- orthorhombic InAlO3 in Imma, #74: PBEsol incompressibility 197 GPa
- hexagonal Sc2GaAlO6 in P-6m2, #187, (0001) biaxial strain, ε∥ = -3.6%, ε⊥ = 0: SevenNet-l3i5 (machine-learned potential) E_strain 43.00 meV atom⁻¹, mean biaxial stress (tension positive) -19.25 GPa
- trigonal TaMo2N3 in P-3m1, #164, at 9 GPa: PBE density of states N(E) averaged over approximately EF ± 0.2 eV 0.550 states/eV per atom
- trigonal Mo2SeTe3 in P3m1, #156, ε_biax = +0.75% in the (0001) plane: HSE06@PBE theoretical lowest direct band-gap energy E_dir 1.372 eV
- NiClI in R3m, at 4 GPa: PBE+D3(BJ) volumetric strain -10.74 %
- RbYS2 in R-3m, +1% biaxial strain in the (11-20) plane: GW (G₀W₀@PBE) theoretical lowest direct band-gap energy E_dir 4.493 eV
- ZrMo2O8 in P-3m1, +1.5% biaxial strain in the (0001) plane, other dimensions held: PBE+D3(BJ) E_strain 3.316 meV atom⁻¹, mean biaxial stress (tension positive) 2.508 GPa
- trigonal HfZrS2Se2 in P-3m1, #164, +2% strain applied along the [1-100] axis: MACE-MPA-0+D3(BJ) (machine-learned potential) minimum optical phonon frequency ω_min at the Γ point (imaginary modes negative) 21.98 1/cm
- monoclinic K2Fe2O3F2 in C2/m, #12: r2SCAN highest spin magnetic moment among all atomic sites 3.940 μ_B
- monoclinic Mg2GaAl3O8 in Cm, #8, -2.4% strain applied along the [010] axis: PBEsol theoretical lowest direct band-gap energy E_dir 3.421 eV
- trigonal InGaAs2 in P3m1, #156: HSE06 theoretical electronic band gap 0.43 eV; vs observed: Ga0.5In0.5As (alloy, F-43m): band gap = 0.72 eV (polycrystal, 300 K, direct, n = 5e16 to 2.5e18 cm-3, photoconductivity)
- tetragonal Bi2CdO4 in I4/mmm, #139, at 4 GPa: PBEsol unit-cell parameter a 4.167 Å, unit-cell edge length c 11.65 Å, ρ_calc 9.755 g/cc, mean nearest-neighbour (NN) spacing 2.258 Å
- monoclinic TiIr3O8 in C2/m, #12: vdW-DF atomic volume 11.2 A^3/atom
- MgCr2O4 in I41/amd: PBE total magnetic moment per atom 0.00 μB/atom
- rhombohedral In2S3 in R-3c, #167: PBE atomic volume 22.9 A^3/atom; vs observed: volume = 21.83 Å³/atom (diffraction)
- 10H-ZnS in P63mc, #186, -1% strain applied along the [11-20] axis: LDA conduction-band effective mass 0.15 m₀; vs observed: unstrained ZnS (phase not stated): electron mass = 0.28 m_e (at Γ)
- hexagonal VSiC2 in P63mc, #186: r2SCAN (remark: doubtful: it includes the strain energy of another functional's geometry) formation energy per atom -0.03 eV per atom
- orthorhombic HfWO5 in Pmma, #51, at 10 GPa: PET-MAD-S 1.6 (machine-learned potential) minimum optical phonon frequency ω_min at the Γ point (imaginary modes negative) -211.9 1/cm
- In6NP3Sb2 in P3m1: r2SCAN atomic volume 26.8 A^3/atom
- CsCl-type TiCu, P4/mmm before relaxation: r2SCAN (remark: doubtful) density of states N(E) averaged over approximately EF ± 0.2 eV 0.547 states/eV per atom, spin polarisation of the electronic states near the Fermi level -15.76 %
- rhombohedral Sc2BiAlO6 in R3, #146, -1% strain applied along the [0001] axis: WC E_strain 0.592 meV atom⁻¹, applied uniaxial stress (σ > 0 for tension) -1.609 GPa
- rhombohedral ScNbC2 in R-3m, #166: PBEsol atomic volume 11.5 A^3/atom
- trigonal Cd2HgZnTe4 in P3m1, #156: PBE theoretical electronic band gap 0.16 eV
- Ti2MoS2Se4 in P3m1: HSE06 theoretical electronic band gap 0.00 eV
- rhombohedral In3Ga2P2As3 in R3m, #160, ε_biax = +1% in the (0001) plane: HSE06 theoretical lowest direct band-gap energy E_dir 0.616 eV
- theta-Al2O3 in C2/m, -2% biaxial strain in the (001) plane: PBEsol longest O–neighbour distance in the first coordination sphere 1.966 Å, strain perpendicular to the (001) plane 1.263 %
- tetragonal ZrNbCN in P4/mmm, #123: PBE ρ_calc 7.432 g/cc, mean nearest-neighbour (NN) spacing 2.264 Å, unit-cell parameter a 3.202 Å, unit-cell edge length c 4.578 Å, average nearest-neighbor distance at the 6-coordinate Zr site 2.273 Å
- rhombohedral LaSb5O12 in R-3m, #166, ε_biax = -1.2% in the (0001) plane: revPBE E_strain 2.771 meV atom⁻¹, mean biaxial stress (tension positive) -2.456 GPa
- MgSnSeTe in Ima2: SevenNet-0 (machine-learned potential) minimum optical phonon frequency ω_min at the Γ point (imaginary modes negative) -50.21 1/cm
- hexagonal CdIn2SnO6 in P-6m2, #187: PBE theoretical electronic band gap 0.00 eV
- LaFe4P12 in Im-3, -0.5% biaxial strain in the (001) plane: MACE-MPA-0 (machine-learned potential) E_strain 0.879 meV atom⁻¹, mean biaxial stress (tension positive) -2.023 GPa
- cubic SnSi3Ge4 in P-43m, #215, (001) biaxial strain, ε∥ = +2%, ε⊥ = 0: PBE minimum optical phonon frequency ω_min at the Γ point (imaginary modes negative) 75.91 1/cm